Measurements on GaTe (C2/m) find a volume of 29.94 Å³/atom (diffraction). At the r²SCAN level, rocksalt GaTe shows an atomic volume of 25.1 A^3/atom. According to r²SCAN, Y2HgO4 (space group C2/m) has a density of 7.08 g/cm³, an energy relative to competing phases of -16 meV/atom and a cohesive energy of the solid of 5.76 eV per atom. At the r²SCAN level, the (11-20) surface of IrSb (space group P63/mmc) shows a surface energy γ of 1.16 J/m2. According to r²SCAN+U, KFeCr2O8 (space group C2/m) has a density of 2.99 g/cm³ and an energy relative to competing phases of -26 meV/atom. At the r²SCAN level, CdBeS2 (space group I-42d) shows a κL along a at 300 K (BTE, r2SCAN) of 9.90 W/m·K, a r2SCAN lattice thermal conductivity κL in the b direction at 300 K from the phonon Boltzmann equation of 9.90 W/m·K, a lattice thermal conductivity κL in the c direction at 300 K from the phonon BTE with the r2SCAN functional of 7.29 W/m·K, a mean free path above which phonons carry half of the heat at 300 K (Boltzmann transport, r²SCAN) of 209.2 nm, a directionally averaged lattice thermal conductivity κl at 300 K for a monoisotopic composition (Peierls–Boltzmann equation, r2SCAN) of 9.30 W/m·K and a four-phonon scattering fraction for heat-carrying modes at 300 K from the Boltzmann transport equation with r2SCAN of 9.0 %. At the r²SCAN+rVV10 level, BeAu2SiTe4 (space group I-4) shows a bulk modulus B of 62 GPa. According to Meep, on r²SCAN+U with the gap of HSE06, fresnoite-type Rb2V3O8 has a wire-grid polarization extinction ratio (PER) at 248 nm of 3.0 dB and a transmittance of the wire-grid polarizer at 248 nm of 89 %. At the r²SCAN level, the GdRh4B4 (1 1 0) surface (space group P42/nmc) shows a surface energy γ of 1.87 J/m2. Experiment gives Ca5In2Sb6 (Pbam) a band gap of 0.64 eV (orthorhombic). According to HSE, Ca5In2Sb6 (space group Pbam) has a theoretical bandgap energy of 0.63 eV. At the r²SCAN+U level, mullite-type Bi2Fe4O9 shows a r2SCAN+U BTE phonon MFP at 50% thermal conductivity accumulation at 300 K of 58.4 nm, a four-phonon scattering fraction for heat-carrying modes at 300 K from the Boltzmann transport equation with r2SCAN+U of 15.1 % and a r2SCAN+U lattice thermal conductivity at 300 K for a grain size of 50 nm, normalized to the bulk value of 57 %. At the linear response in r²SCAN level, TiZn2Ge (space group P4/mmm) shows a dimensionless e-ph coupling constant of 0.21. According to r²SCAN, double perovskite Ca2ScSbO6 has a highest directional κL at 300 K (r2SCAN) of 7.41 W/m·K. At the HSE level, Ag2HgSiSe3S (space group Pmn21) shows a heat of formation of -0.40 eV per atom. At the r²SCAN level, the (111) surface of Mg4Rh7As6 (space group Im-3m) shows a surface energy γ of 1.15 J/m2. According to r²SCAN, Ni2BiS (space group P4/nmm) has a spectral width of the hyperbolic region of 0.00 eV, a chroma √(a*² + b*²) of 5, a L* of 82.8, an a* of -1, a CIELAB b* of 5 and a minimum plasma energy over polarizations of 3.64 eV. At the r²SCAN level, NbPS (space group Immm) shows a G-modulus of 84 GPa and an E-modulus of 212 GPa. According to r²SCAN, the NaSH (0 0 1) surface (space group P21/m) has a surface energy γ of 0.14 J/m2. According to Boltzmann equation in the hybrid HSE06, with Ba's mass set to 40, BaCr2O4 (space group Pmmn) (temperature: 300, mass of: Ba, mass: 40.0) (remark: without scattering by spins) has an average lattice thermal conductivity at 300 K from the Boltzmann transport equation (HSE06, mass of one element changed) of 17.42 W/m·K, a lattice thermal conductivity along the most conductive direction at 300 K from the Boltzmann transport equation (HSE06, atomic mass of one element changed) of 23.44 W/m·K, a lattice thermal conductivity along the least conductive direction at 300 K (BTE, HSE06, atomic mass of one element changed) of 8.73 W/m·K, a ratio of maximum to minimum directional lattice thermal conductivity at 300 K from the Boltzmann transport equation with HSE06 and a modified atomic mass for one element of 2.69, a HSE06-BTE mean phonon thermal conductivity κph at 300 K with no isotope disorder and the mass of one element substituted of 17.70 W/m·K and a lattice thermal conductivity along the a axis at 300 K from the Boltzmann transport equation using HSE06, with the mass of one element altered of 20.10 W/m·K. According to ensemble Monte Carlo (on r²SCAN's valleys corrected by HSE06), ZnAl2Se4 (space group I-4) has an electron velocity roll-off from the peak field Ep to 2E_p of 17 %, a maximum of the electron velocity–field curve of 1.48 10⁷ cm/s, an applied field needed to bring electrons to 90% of their highest drift velocity of 43 kV/cm, an electron mobility parallel to the electric field (Monte Carlo) of 490 cm2/V·s, an electron ⟨E⟩ at 100 kV/cm of 0.301 eV and an average electron transit velocity for the first 50 nm traveled in a 100 kV/cm field of 1.92 10⁷ cm/s. At the r²SCAN level, W2Si (space group P-31m) shows a density of 12.40 g/cm³, an energy relative to competing phases of 745 meV/atom, a cohesive energy of the solid of 6.29 eV per atom and a N(EF) of 0.33 per eV per atom. At the r²SCAN level, MgCd2Se2S (space group Cmc21) shows a κL along a at 300 K (BTE, r2SCAN) of 4.23 W/m·K, a r2SCAN lattice thermal conductivity κL in the b direction at 300 K from the phonon Boltzmann equation of 4.65 W/m·K, a lattice thermal conductivity κL in the c direction at 300 K from the phonon BTE with the r2SCAN functional of 4.89 W/m·K, a mean free path above which phonons carry half of the heat at 300 K (Boltzmann transport, r²SCAN) of 174.4 nm, a directionally averaged lattice thermal conductivity κl at 300 K for a monoisotopic composition (Peierls–Boltzmann equation, r2SCAN) of 4.68 W/m·K and a four-phonon scattering fraction for heat-carrying modes at 300 K from the Boltzmann transport equation with r2SCAN of 17.8 %. At the an optimally tuned hybrid (PBE-based) level, Hf3SiO8 (space group I-42m) shows an optimally tuned short-range exact-exchange fraction of 26.8 % and a position variance ⟨r²⟩ − ⟨r⟩² of the tuning Wannier function of 1.11 Å². At the r²SCAN level, Cs4IrO5 (space group I4) shows a largest atom-resolved magnetic moment of 1.02 Bohr magnetons, a net magnetization of 0.00 T and a magnetic energy difference ΔE = E_other − EFM (lowest-energy other order) of -3 meV per magnetic atom. According to HSE, GeSe2 (space group I-42d) has a BTE-calculated κ_latt in the direction of easiest heat flow at 300 K (DFT-HSE06) of 4.45 W/m·K.